Computed values

Na2Li2SnO4 (sodium lithium tin oxide) in C2/m, -1.5% uniaxial strain along [100] by HSE -> theoretical energy gap 3.90 eV
Hg3ZnSe3Te in R3m by PET-OMAD-S (machine-learned potential) -> modulus of rigidity (Hill average) 15.50 GPa, Hill-averaged Young's modulus 42.05 GPa, elastic stiffness constant C11 72.31 GPa, elastic stiffness constant C12 35.50 GPa, elastic stiffness constant C13 35.37 GPa, elastic stiffness constant C33 83.81 GPa
Li2Nb2Se3S in P3m1, +1.5% uniaxial strain along [11-20] by Hartree-Fock -> theoretical energy gap 5.08 eV
ZnGaN2 (zinc gallium nitride) in P-4m2 by HSE (remark: doubtful: the cell and its end members may not have kept one structure) -> mixing energy relative to ZnN and GaN in the F-43m structure 3.761 meV per atom
KNa2CdH5 (potassium sodium cadmium hydride) in Immm by PBE0-1/3 -> theoretical energy gap 3.14 eV
LiHg2BSe4 in I-4 by MACE-MPA-0 (machine-learned potential) -> elastic stiffness constant C44 21.82 GPa, ν_VRH 0.331, aggregate compressional wave velocity V_P 3.240 km/s, transverse acoustic velocity v_T in polycrystalline form 1.627 km/s, θ_D from elastic constants 188.7 K
Ti in P6/mmm, -2.4% uniaxial strain along [1-100] by r²SCAN -> atomic volume 16.8 Å³ per atom [measured: unstrained Ti (P63/mmc): volume = 17.64 Å³/atom (diffraction)]
Nb6C2ON3 in Cm, +2.4% biaxial strain in the (001) plane by HSE -> theoretical energy gap 0.00 eV
Al4As3Bi in Amm2 by GGA-PBEsol -> lowest q = 0 optical phonon frequency ν_opt (minus sign if imaginary) 35.62 cm^-1
zinc blende MgSe by mBJ -> theoretical energy gap 4.02 eV [measured: band gap = 4.05 eV (zinc blende, 300 K)]
NO2 in Im-3, at 2 GPa by PET-MAD-S 1.6+D3(BJ) (machine-learned potential) -> atomic volume 11.4 Å³ per atom [measured: NO2 (Im-3) at ambient pressure: volume = 12.94 Å³/atom (100 K, diffraction)]
t-ZrO2, -2% uniaxial strain along [001] by r²SCAN (remark: without LO-TO splitting) -> maximum zone-center phonon frequency (no LO-TO splitting) 671 cm^-1 [measured: unstrained ZrO2 (tetragonal, P42/nmc): highest zone-centre phonon = 648 cm⁻¹ (powder, Raman spectroscopy)]